MACE-MPA-0 (machine-learned potential) run on SnGaFe (Pmmm) (remark: not the ground state) finished: VRH shear modulus G = 45.22 GPa, VRH Young's modulus = 113.6 GPa, Hill-averaged Poisson ratio = 0.256, aggregate compressional wave velocity VP = 4.248 km s⁻¹, polycrystalline transverse sound velocity = 2.432 km s⁻¹, θD from elastic constants = 308.8 K
MACE-MPA-0 (machine-learned potential) run on Ni4Mn (I4/m) finished: VRH shear modulus G = 82.37 GPa, VRH Young's modulus = 212.9 GPa, elastic stiffness c11 = 257.5 GPa, elastic stiffness c12 = 107.2 GPa, elastic stiffness c13 = 143.1 GPa, elastic stiffness c33 = 239.7 GPa; vs experimental value: Ni4Mn (alloy, Fm-3m): Young's modulus = 191 GPa (nanoindentation)
MACE-MPA-0 (machine-learned potential) run on Mo2Ta3Nb4 (P-3m1), lattice fixed to that of Nb4W3Mo2 finished: VRH shear modulus G = 38.20 GPa, VRH Young's modulus = 109.3 GPa, elastic stiffness c11 = 317.4 GPa, elastic stiffness c12 = 230.4 GPa, elastic stiffness c13 = 248.4 GPa, elastic stiffness c33 = 285.2 GPa
MACE-MPA-0 (machine-learned potential) run on Fe2Pd8Co (C2/m) finished: VRH shear modulus G = 62.56 GPa, VRH Young's modulus = 166.6 GPa, Hill-averaged Poisson ratio = 0.331, aggregate compressional wave velocity VP = 4.846 km s⁻¹, polycrystalline transverse sound velocity = 2.435 km s⁻¹, θD from elastic constants = 332.5 K
EAM (force field) run on Fe2CoNi (P4/mmm), on the lattice of Fe2NiPt finished: VRH shear modulus G = 39.45 GPa, VRH Young's modulus = 107.0 GPa, elastic stiffness c11 = 137.2 GPa, elastic stiffness c12 = 122.5 GPa, elastic stiffness c13 = 109.4 GPa, elastic stiffness c33 = 155.3 GPa
GFN1-xTB (tight binding) run on Al4NPAs2 (P-4m2) finished: VRH shear modulus G = 28.77 GPa, VRH Young's modulus = 75.77 GPa, elastic stiffness c11 = 131.7 GPa, elastic stiffness c12 = 38.05 GPa, elastic stiffness c13 = 51.93 GPa, elastic stiffness c33 = 82.92 GPa
r²SCAN run on VNbLi2S4 (P-6m2) finished: VRH shear modulus G = 61.76 GPa, VRH Young's modulus = 149.3 GPa, elastic stiffness c11 = 198.9 GPa, elastic stiffness c12 = 52.54 GPa, elastic stiffness c13 = 34.18 GPa
PET-OMat-S (machine-learned potential) run on Ni12PtFe3 (P4/mmm) finished: VRH shear modulus G = 91.93 GPa, VRH Young's modulus = 236.1 GPa, elastic stiffness c11 = 256.8 GPa, elastic stiffness c12 = 144.7 GPa, elastic stiffness c13 = 144.9 GPa, elastic stiffness c33 = 257.3 GPa
PET-OMat-S (machine-learned potential) run on In2MnMo3C2 (P3m1) finished: VRH shear modulus G = 79.82 GPa, VRH Young's modulus = 204.3 GPa, elastic stiffness c11 = 256.1 GPa, elastic stiffness c12 = 104.0 GPa, elastic stiffness c13 = 99.68 GPa, elastic stiffness c33 = 271.7 GPa
MACE-MPA-0 (machine-learned potential) run on Ca2IrInO6 (C2/m) finished: VRH shear modulus G = 44.91 GPa, VRH Young's modulus = 121.3 GPa, Hill-averaged Poisson ratio = 0.350, aggregate compressional wave velocity VP = 5.582 km s⁻¹, polycrystalline transverse sound velocity = 2.679 km s⁻¹, θD from elastic constants = 383.1 K
PET-OMat-S (machine-learned potential) run on ZnNiFe2N (P4/mmm) finished: VRH shear modulus G = 73.80 GPa, VRH Young's modulus = 190.8 GPa, elastic stiffness c11 = 300.8 GPa, elastic stiffness c12 = 67.84 GPa, elastic stiffness c13 = 88.52 GPa, elastic stiffness c33 = 291.6 GPa
PET-OMat-S (machine-learned potential) run on Sr2Co2CP2 (C2/m) finished: VRH shear modulus G = 35.81 GPa, VRH Young's modulus = 92.64 GPa, Hill-averaged Poisson ratio = 0.294, aggregate compressional wave velocity VP = 4.986 km s⁻¹, polycrystalline transverse sound velocity = 2.695 km s⁻¹, θD from elastic constants = 343.9 K
LDA run on BiNaRb2 (P63/mmc), lattice fixed to that of K2NaBi finished: VRH shear modulus G = 10.39 GPa, VRH Young's modulus = 26.80 GPa, elastic stiffness c11 = 36.19 GPa, elastic stiffness c12 = 13.74 GPa, elastic stiffness c13 = 11.68 GPa
PET-MAD-S 1.6 (machine-learned potential) run on Na2KP (R3m) finished: VRH shear modulus G = 10.18 GPa, VRH Young's modulus = 25.23 GPa, elastic stiffness c11 = 48.42 GPa, elastic stiffness c12 = 14.08 GPa, elastic stiffness c13 = 1.38 GPa, elastic stiffness c33 = 26.04 GPa
GGA-PBEsol run on YbNaCs2I6 (Fm-3m) (remark: 4f levels left out) finished: VRH shear modulus G = 7.20 GPa, VRH Young's modulus = 18.52 GPa, elastic stiffness c11 = 29.94 GPa, elastic stiffness c12 = 6.64 GPa, elastic stiffness c44 = 5.16 GPa
GGA-PBEsol run on AlInSbAs (P3m1) finished: VRH shear modulus G = 26.27 GPa, VRH Young's modulus = 67.85 GPa, elastic stiffness c11 = 92.57 GPa, elastic stiffness c12 = 39.46 GPa, elastic stiffness c13 = 28.37 GPa, elastic stiffness c33 = 111.0 GPa